Simulation summary

Au3Ag3Sb2 (space group P-6m2) | DFT (PBEsol) | density: 12.78 g/cm³ | mean distance to the nearest neighbour: 2.941 Å | lattice constant a: 6.007 Å | lattice constant c: 4.816 Å | mean distance from the Sb site to its 12 nearest neighbours: 2.999 Å
CoNiSi2 (space group #31), -0.5% biaxial strain in the (100) plane | GFN1-xTB (tight binding) | volume: 12.8 Å³/atom
CdGeBr6 (space group #146) | PBE+D3(BJ) | bulk modulus: 14 GPa
GaAlAs2 (space group #8), +2% biaxial strain in the (001) plane, other dimensions held | DFT (r2SCAN) | mean electron effective mass: 0.10 m_e
6H-ZnS (space group P63mc), started as P63mc (form 2) | DFT (LDA) | volume: 19.0 Å³/atom; vs lab value: ZnS (10-layer polytype, P63mc): volume = 19.76 Å³/atom (diffraction)
Al4Ga3As7 (space group R3m), +0.75% shear strain between [1-100] and [0001] | DFT (PBE) | mean distance to the nearest neighbour: 2.482 Å | shortest distance from Al to its first shell of neighbours: 2.479 Å | longest distance from Al to its first shell of neighbours: 2.485 Å
wurtzite aluminum nitride (space group #186) | DFT (PBE) | volume: 10.7 Å³/atom; vs lab value: volume = 10.43 Å³/atom (diffraction)
MoAg (space group #187) | SevenNet-l3i5 (machine-learned potential) (remark: without LO-TO splitting) | highest zone-center phonon frequency: 192 cm-1
MgZnO2 (space group P3m1), -2.25% biaxial strain in the (0001) plane | rigid-ion Morse (force field) | energy relative to the unstrained cell: 6.455 meV/atom | mean in-plane stress, positive in tension: -4.076 GPa
BaSrHfTiO6 (space group #25) | DFT (PBE) | computed smallest direct gap: 2.542 eV
PbZrO3 (lead zirconium oxide) (space group #99), +2.4% biaxial strain in the (100) plane | DFT (PBE) (remark: doubtful) | hole mass (harmonic mean over directions): 0.586 m_e
Ga3AlP4 (space group Amm2), at 4.5 GPa | DFT (PBEsol) | lattice constant a: 3.791 Å | lattice constant b: 7.581 Å | lattice constant c: 10.71 Å | density: 3.883 g/cm³ | mean distance to the nearest neighbour: 2.320 Å | shortest distance from P to its first shell of neighbours: 2.319 Å
Cd2ZnTe3 (space group #156) | GW (G0W0 from PBE) | computed smallest direct gap: 1.428 eV
AgTiAl2 (space group #187) | PET-OMat-S (machine-learned potential) | lowest optical phonon at the zone centre (negative if imaginary): 93.03 cm⁻¹
PbSi5 (space group #156), -2.4% uniaxial strain along [0001] | MACE-MPA-0 (machine-learned potential) | energy relative to the unstrained cell: 4.245 meV/atom | uniaxial stress, positive in tension: -2.403 GPa
Au4Cu2Pd3Sb3 (space group #156) | MACE-MPA-0 (machine-learned potential) | formation energy: 0.06 eV/atom
orthorhombic GeS (space group Pnma) | rVV10 | energy relative to the rocksalt structure: -45.90 meV/atom
TaWMo2 (space group #10) | DFT (PBE) (remark: without LO-TO splitting) | highest zone-center phonon frequency: 234 cm-1
AgTaO3 (silver tantalate) (space group #221), -3% biaxial strain in the (001) plane | DFT (PBE) | mean electron effective mass: 0.33 m_e
C (carbon) (space group #166) | rVV10 | volume: 9.1 Å³/atom; vs lab value: C (Fd-3m): volume = 5.67 Å³/atom (diffraction)
In2Ga3AlN6 (space group #8), +3% biaxial strain in the (001) plane, other dimensions held | DFT (LDA) | hole mass (harmonic mean over directions): 0.296 m_e
YAlGa4N6 (space group #8) | GW (G0W0 from PBEsol) | computed smallest direct gap: 3.149 eV
KBi4O6I (space group #191) | MACE-MPA-0 (machine-learned potential) | lowest optical phonon at the zone centre (negative if imaginary): -78.32 cm⁻¹
In2GaAlSe6 (space group #8) | HSE06@PBE | computed band gap: 1.75 eV